DFT results

- TiY3O6 in P-62m, ε_biax = +2.25% in the (0001) plane: r2SCAN a-axis lattice constant 6.983 Å, unit cell dimension c 4.163 Å, ρ_calc 3.879 g cm⁻³, mean nearest-neighbor separation 2.068 Å, min. Ti–1NN distance 1.903 Å, largest Ti–ligand distance in the first coordination shell 2.081 Å
- FeCrB8 in P2/m, uniaxially strained by +1.5% along [100]: PBEsol a-axis lattice constant 4.643 Å, lattice parameter b 2.912 Å, unit cell dimension c 5.339 Å, ρ_calc 4.470 g cm⁻³, mean nearest-neighbor separation 1.773 Å, min. Cr–1NN distance 2.024 Å
- Be3Cd3SSe5 in P3m1: PBE a-axis lattice constant 3.949 Å, unit cell dimension c 20.07 Å, ρ_calc 4.846 g cm⁻³, mean nearest-neighbor separation 2.345 Å, min. Se–1NN distance 2.210 Å, largest Se–ligand distance in the first coordination shell 2.643 Å
- Ti4N4SO in Cm: PBE a-axis lattice constant 5.966 Å, lattice parameter b 10.66 Å, unit cell dimension c 5.392 Å, ρ_calc 2.862 g cm⁻³, mean nearest-neighbor separation 1.921 Å, cell angle beta (conventional cell) 91.07 deg
- TaTiS2Se2 in C2/m: PBE+D3(BJ) a-axis lattice constant 13.11 Å, lattice parameter b 3.400 Å, unit cell dimension c 5.896 Å, ρ_calc 6.342 g cm⁻³, mean nearest-neighbor separation 2.475 Å, cell angle beta (conventional cell) 116.0 deg
- ZnGeBr6, isolated sheet: PBE a-axis lattice constant 6.586 Å, mean nearest-neighbor separation 2.540 Å, height difference Δz between the highest and lowest atoms 2.952 Å
- AlInMn in Fmmm, ε_biax = -2.4% in the (010) plane: PBEsol a-axis lattice constant 5.399 Å, lattice parameter b 8.477 Å, unit cell dimension c 8.926 Å, ρ_calc 6.399 g cm⁻³, mean nearest-neighbor separation 2.558 Å, min. In–1NN distance 2.632 Å
- half-Heusler BiNiLu in F-43m: r2SCAN a-axis lattice constant 6.361 Å, ρ_calc 11.42 g cm⁻³, mean nearest-neighbor separation 2.755 Å [experiment: a = 6.335 Å (polycrystal, powder X-ray diffraction)]